DFT results

Crystal, Space group, Case, Theory, Remark, Top optical phonon [cm-1], expt.
calcium metatantalate, "P4/mmm, #123", -, DFT (r2SCAN), without LO-TO splitting, 925, -
Ag1 Al1 Ir1 Mg1, "F-43m, #216", -, MACE-MPA-0 (machine-learned potential), without LO-TO splitting, 287, -
Na2 Sb2 Th1, "P-3m1, #164", -, DFT (PBEsol), without LO-TO splitting, 176, -
SiC, P3m1, +1.5% biaxial strain in the (11-20) plane, DFT (r2SCAN), without LO-TO splitting, 911, "unstrained SiC (3-layer polytype, F-43m): highest zone-centre phonon = 795 cm⁻¹ (Raman)"
cubic cadmium telluride, -, (110)-plane biaxial strain: -2%, DFT (r2SCAN), without LO-TO splitting, 142, unstrained CdTe (F-43m): highest zone-centre phonon = 141 cm⁻¹ (Raman scattering)
HfZr2Al, P4/mmm, -, SevenNet-l3i5 (machine-learned potential), without LO-TO splitting, 252, -
Al1 Ru1 W2, "Cmmm, #65", -, PET-OMAD-S (machine-learned potential), without LO-TO splitting, 350, -
Sc2InO, R-3m, -, DFT (r2SCAN), without LO-TO splitting, 428, -